[SCAN+rVV10] Hf3Ru2Pd (P4/mmm) (remark: doubtful: it includes the strain energy of another functional's geometry): formation energy = -0.84 eV atom⁻¹
[rev-vdW-DF2] ScAuF4 (P4/mmm): volume = 13.2 A^3/atom
[r2SCAN] MgZrN2 (R-3m), +1% (0001) biaxial strain: lattice strain perpendicular to the (0001) planes = -0.370 %
[optB88-vdW] nickel diantimonide (NiSb2) (Fm-3m): volume = 22.2 A^3/atom [experimental value: NiSb2 (Pnnm): volume = 19.00 Å³/atom (diffraction)]
[PBEsol] CdIn4Bi4S (R3m): elastic modulus C44 = 12.65 GPa, isotropic Poisson ratio (VRH) = 0.334, longitudinal sound velocity vl (polycrystalline) = 2.866 km/s, vt (polycrystal) = 1.430 km/s, elastic-constant Debye temperature TD = 145.6 K
[optB88-vdW] PbGe8Si3 (P3m1) (remark: without LO-TO splitting): highest optical phonon frequency at Γ = 369 cm⁻¹
[optB86b-vdW] tin(II) sulfide (SnS) (Pnma), [001] axis strained by +2.4%, remaining dimensions unchanged: energy relative to the unstrained structure = 1.659 meV per atom, uniaxial stress (tension positive) = 0.912 GPa
[PET-MAD-S 1.6 (machine-learned potential)] InAl2P2Sb (Imm2): volume = 24.8 A^3/atom